With vdW-DF-cx, we obtain for monoclinic CdCuO6Se2 (P21/c, no. 14) a spin moment of Cu of 0.59 μB. Calculations on perovskite CrO3Sm with B3LYP yield an energy of formation of -3.18 eV/atom. Calculations on chalcopyrite As2GeMn with BLYP yield a lattice constant a of 5.917 Å and a lattice constant c of 11.463 Å. Experimentally, Sc3In (P63/mmc) has a Debye temperature of 343 K (from elastic constants, sound velocity). With optB88-vdW, we obtain for hexagonal Sc3In (P63/mmc) a longitudinal speed of sound of 5.10 km/s, a transverse speed of sound of 2.94 km/s and a Debye temperature of 343 K. When MnPS3 (C2/m) is measured, a = 6.083, b = 10.534, c = 6.801 Å (powder XRD refinement, on the paper's own axes). Calculations on monoclinic MnPS3 (C2/m, no. 12) with HSEsol yield a lattice constant a of 6.015 Å, a lattice constant b of 10.421 Å, a lattice constant c of 6.998 Å and a cell angle β of 106.37 degrees. With LC-ωPBE, we obtain for orthorhombic B11Ba4FO20 (Cmc21, no. 36) (at the r2SCAN geometry) a theoretical least direct gap of 12.31 eV. With revPBE+D3, we obtain for monoclinic NaO4V2 (C2/c, no. 15) a lattice constant a of 11.727 Å, a lattice constant b of 5.687 Å, a lattice constant c of 4.909 Å and a cell angle β of 105.10 degrees. Calculations on monoclinic Pt3Ta (P21/m, no. 11) with HSE06+D3 yield an energy of formation of -0.89 eV/atom. With r2SCAN+rVV10, we obtain for hexagonal BPt2 (P63/mmc, no. 194) an energy of formation of -0.18 eV/atom. Experimentally, OsSi (P213) has a formation enthalpy of -65.2 kJ/mol (298 K). Calculations on B20 OsSi with r2SCANh yield an energy of formation of -0.47 eV/atom. Experimentally, MgFe2O4 (spinel, Fd-3m) has an ordered moment of 2.48 μB (for Fe, Fe3+ on octahedral B site, 14 mol% Mg on A sites, neutron diffraction). Calculations on MgFe2O4 (Imma) with vdW-DF3-opt2 yield a spin moment of Fe of 3.34 μB. With PBEsol, at 300 K with vibrations, on the crystal relaxed again in that, we obtain for rhombohedral C2K2MgO6 (R-3m, no. 166) a volume of 12.3 Å³/atom. Calculations on Ni2TiAl (Fm-3m) with MACE-MPA-0 (a learned potential that was trained on PBE), at its own relaxed structure and not DFT's yield a volume of 12.7 Å³/atom. Calculations on AsCV2 MAX phase with revPBE+D3 yield a volume of 11.3 Å³/atom. Calculations on hexagonal AuGeY (P63mc, no. 186) with vdW-DF-cx yield an energy of formation of -0.90 eV/atom. In the lab, IrO2 (P42/mnm) shows a = 4.498 Å (powder, X-ray diffraction). Calculations on rutile IrO2 with revPBE yield a lattice constant a of 4.556 Å and a lattice constant c of 3.189 Å. Calculations on monoclinic In2Li2Se6Si (Cc, no. 9) with r2SCAN0 yield an energy of formation of -0.99 eV/atom. Calculations on Na3Sn2ClF6 (R-3c) with r2SCAN+D3 yield a theoretical least direct gap of 3.82 eV. With PBE0, we obtain for monoclinic Bi2MoO6 (P21/c, no. 14) a theoretical least direct gap of 4.77 eV. In the lab, BaF4Zn (Cmc21) shows a = 4.197, b = 14.551, c = 5.842 Å (200 K, diffraction, on the paper's own axes). With BLYP, we obtain for orthorhombic BaF4Zn (Cmc21, no. 36) a lattice constant a of 4.256 Å, a lattice constant b of 15.124 Å and a lattice constant c of 6.041 Å. When O4SiZn2 (R-3) is measured, the formation enthalpy is -1636.7 kJ/mol, or -2.4233 eV/atom (298 K). Calculations on alpha-O4SiZn2 with PBE+D3 yield an energy of formation of -2.04 eV/atom. In the lab, C4HgK2N4 (Fd-3m) shows a formation enthalpy of -32.2 kJ/mol. With rVV10, we obtain for spinel-type C4HgK2N4 an energy of formation of 0.01 eV/atom. In the lab, Na2In2GeSe6 (Cc) shows a band gap of 2.47 eV (powder, UV-vis-NIR diffuse reflectance). Calculations on Na2In2GeSe6 (Cc) with HSE06+D3 yield a theoretical least direct gap of 2.34 eV. Experiment gives ErO4P (I41/amd) a highest zone-centre phonon of 1060 cm⁻¹ (single crystal, 295 K, polarised Raman scattering). With HSE06 hybrid DFT, we obtain for xenotime ErO4P (remark: without LO-TO splitting) a top optical phonon of 1080 cm-1.